First-principles data

Q: What does PBEsol+D3(BJ) give for Bi2NClI2 (space group P-4m2)?
A: The mean density of states in a window of roughly ±0.2 eV centred on E$_{F}$ is 0.288 states/eV per atom.

Q: What does PBE+D3(BJ) give for TaMoS$_{4}$ (space group P$\bar{6}$m2) ((0001) biaxial strain, ε = +1.2%)?
A: The mean density of states in a window of roughly ±0.2 eV centred on E$_{F}$ is 0.394 states/eV per atom, the energy difference ΔE with respect to the unstrained lattice is 3.721 meV/atom and the mean biaxial stress (tension positive) is 2.996 GPa.

Task: estimate the GGA-PBEsol result for CoWP (space group Pnma) (+1.8% shear strain between [001] and [100]).
Answer: mean nearest-neighbour distance 2.236 Å, shortest bond length from Co to its first coordination sphere 2.166 Å and longest Co bond length in the first coordination shell 2.316 Å

Q: What does rev-vdW-DF2 give for GeSc$_{4}$Te$_{7}$ (space group P$\bar{3}$m1)?
A: The average volume per atom is 29.2 A^3/atom.

Task: estimate the GGA-PBE result for Mg$_{5}$Zn$_{3}$O$_{8}$ (space group R3m) ((0001) biaxial strain, ε = -0.5%).
Answer: energy difference ΔE with respect to the unstrained lattice 0.655 meV/atom and mean biaxial stress (tension positive) -1.816 GPa

Task: estimate the WC result for InGa$_{2}$P$_{3}$ (space group P3m1).
Answer: theoretical minimum direct band gap 0.902 eV

In experiments on CrSb (P63/mmc), the volume is 19.88 Å³/atom (diffraction).
Q: What does GGA-PBE give for NiAs-type chromium antimonide (space group P6$_{3}$/mmc)?
A: The average volume per atom is 20.6 A^3/atom.

Task: estimate the GGA-PBEsol result for WMoO$_{6}$ (space group P4/mmm) (at 10 GPa).
Answer: average volume per atom 13.1 A^3/atom

Q: What does HSE give for infinite-layer CaCoO$_{2}$ (space group P4/mmm)?
A: The magnetic moment per atom is 0.67 Bohr magnetons per atom.

Q: What does GGA-PBEsol give for Ag$_{3}$Cu$_{2}$NiSn$_{2}$ (space group Pmm2)?
A: The longest Ni bond length in the first coordination shell is 2.917 Å.

Task: estimate the PET-MAD-S 1.6 (machine-learned potential) result for RbInTe2 (space group I4/mcm).
Answer: wavenumber of the lowest-lying optical phonon at the Brillouin zone centre (negative if imaginary) 45.98 cm⁻¹

Task: estimate the r²SCAN result for SiGe (space group Cm).
Answer: average volume per atom 21.4 A^3/atom

Q: What does MACE-MPA-0 (machine-learned potential) give for HgZn$_{5}$S$_{3}$Se$_{3}$ (space group P3m1) (remark: without LO-TO splitting)?
A: The ω$_{max}$(Γ) is 304 cm⁻¹.

Task: estimate the GGA-PBE result for Mn$_{2}$FeCo (space group Pmm2) (ε_[001] = -2%, uniaxial) (remark: doubtful).
Answer: mean density of states in a window of roughly ±0.2 eV centred on E$_{F}$ 1.171 states/eV per atom, ⟨v$_{F}$⟩ 2.693 10⁵ m/s, energy difference ΔE with respect to the unstrained lattice 5.604 meV/atom and uniaxial stress σ (positive in tension) -8.866 GPa

Task: estimate the GGA-PBE result for Tb$_{2}$BiO$_{2}$ (space group I4/mmm) ((100) biaxial strain, ε = +3%).
Answer: magnetic moment per atom 2.37 Bohr magnetons per atom

Q: What does GGA-PBEsol give for YKO$_{2}$ (space group P6$_{3}$/mmc) (at 1.5 GPa)?
A: The average volume per atom is 18.1 A^3/atom.